Calculated properties

compound & symmetry & system & theory & remark & result & observed \\
\hline
Ca$_{5}$O$_{6}$Zn & P2/m & - & revPBE+D3(BJ) & - & calculated energy band gap 3.4 eV & - \\
Mg2CdO3 & P-3m1 & (10-10) surface, 5.3 Å film & DFT-LDA & - & specific surface energy 2.5 J m-2 & - \\
GaN$_{3}$Sc$_{2}$ & Immm & - & DFT (PBEsol) & - & calculated lowest direct bandgap 1.646 eV & - \\
Ga$_{2}$SSe & C2/m & freestanding sheet, 2-layer-thick film & r2SCAN+D3(BJ) & - & energy of cleavage 0.3 J m-2 & - \\
MoW (001) surface & Imma & 13.5 Å thick film & DFT (r2SCAN) & - & vacuum work function 4.7 eV & - \\
HfSi$_{2}$Ti & - & (100)-oriented slab, ≈7-Å-thick layer with the outermost Ti substituted by Zr, indices in the ordered crystal's lattice basis & revPBE & - & ionization potential (IP) 3.1 eV & - \\
B2 AgSc (110) surface & - & 9.7 Å thick film & r2SCAN+rVV10 & - & vacuum work function 3.8 eV & - \\
ScInN2 & P3m1 & (11-20) surface, 8.9 Å film & DFT (PBEsol) & - & calculated lowest direct bandgap 1.280 eV & - \\
face-centered cubic Li (001) surface & - & 10.8 Å thick film & WC & - & calculated energy band gap 0.0 eV & bulk Li (phase not stated): band gap 0 eV (a metal, no gap) \\
GaLiSe$_{2}$ (11$\bar{2}$0) surface & R3m & 10.1 Å thick film & MS2 & - & ionization potential (IP) 5.9 eV & - \\
four-layer hexagonal BaO$_{3}$Ru & - & - & DFT (PBEsol) & - & unit cell dimension a 5.675 Å; c 9.439 Å & a = 5.732, c = 9.506 Å (4-layer polytype, synchrotron X-ray powder diffraction) \\
CdMg$_{3}$O$_{4}$ & P4/mmm & F substitutional on O (site 2 of 3), 1-in-16 doping, with -1% equibiaxial strain parallel to (001) & DFT (PBEsol) & - & ΔE$_{sub}$ 1.1 eV & - \\
KNbO$_{3}$ & Amm2 & neutral O vacancy (5-fold site), vs. pure elements, 30 atoms/cell & DFT (PBEsol) & doubtful: it includes the strain energy of another functional's geometry & defect formation energy 5.5 eV & - \\
AgAlTe2 & I-42d & (110) surface, 13.2 Å film & SCAN & - & ionization potential (IP) 5.5 eV & - \\
AgCuF$_{4}$ & P2$_{1}$/c & freestanding sheet, 2-layer-thick film & PBE+D2 & - & electron affinity χ 6.8 eV & - \\
Fe2CoNiB2 & Fmm2 & - & MACE-MPA-0 (machine-learned potential) & - & Hill shear modulus 120.9 GPa; Young's modulus E in the Hill approximation 308.4 GPa & - \\
AgNaO$_{6}$TiW & R3 & - & DFT (PBE) & - & static dielectric constant 55 & - \\
3R-MoTe$_{2}$ & - & - & PBE+D2 & - & heat of formation -0.2 eV per atom & MoTe2 (P21/m): formation enthalpy -84 kJ/mol (powder, 298.15 K, quoted from O'Hare and Hope) \\
TiV$_{2}$W (110) surface & Fm$\bar{3}$m & 4.3 Å thick film & DFT (PBEsol) & - & vacuum work function 4.5 eV & - \\
GaInSe$_{2}$ & P6$_{3}$mc & freestanding sheet, 2-layer-thick film & PBE+D3 & doubtful & electron affinity χ 4.3 eV & - \\
AlIn$_{2}$PSb$_{2}$ (010) surface & Cm & 4.4 Å thick film & DFT-LDA & - & electron affinity χ 3.8 eV & - \\
Al$_{2}$GaInN$_{8}$Sc$_{4}$ & P2/m & - & PET-OMAD-S (machine-learned potential) & doubtful: the cell and its end members may not have kept one structure & E$_{mix}$ (ref. Sc$_{4}$InAl$_{3}$N$_{8}$ and Sc$_{4}$InGa$_{3}$N$_{8}$, both P2/m) 0.723 meV atom⁻¹ & - \\
tetragonal PSn (100) surface & - & 11.6 Å thick film & PW91 & doubtful & DOS near E$_{F}$ (about ±0.2 eV) 0.295 states/eV per atom & - \\
AsNi$_{2}$P (11$\bar{2}$0) surface & P$\bar{6}$m2 & 7.0 Å thick film & MS2 & - & DOS near E$_{F}$ (about ±0.2 eV) 0.396 states/eV per atom & - \\